Computed values

With DFT-HSE06, we obtain for beta-Si₃N₄ a calculated widest band gap in the vicinity of the Fermi level of 5.798 eV and a calculated energy gap between occupied and unoccupied states of 5.798 eV. Measurements on Si3N4 (amorphous) find a band gap of 5.0 eV (stoichiometric).

Calculations on a neutral Te vacancy (2-fold site) in Ga2Te3 in Cm (35-atom cell) with DFT-HSE06 yield a calculated widest band gap in the vicinity of the Fermi level of 1.033 eV and a calculated energy gap between occupied and unoccupied states of 1.033 eV. Experimentally, undoped Ga2Te3 (F-43m) has a band gap of 1.3 eV.

With r2SCAN50, we obtain for 1T-HfS₂ in P3̄m1, trigonal a calculated widest band gap in the vicinity of the Fermi level of 4.262 eV and a calculated energy gap between occupied and unoccupied states of 4.262 eV. When it is measured, the band gap is 2.0 eV (1T layered).

With DFT-HSE06, we obtain for a neutral Mg-on-Sb antisite in BaMg2Sb2 in C2/c (40-atom cell) a calculated widest band gap in the vicinity of the Fermi level of 0.506 eV, a calculated energy gap between occupied and unoccupied states of 0.506 eV, a total spin moment ms of the cell of 1 μB and a maximum local spin moment of 0.052 μB.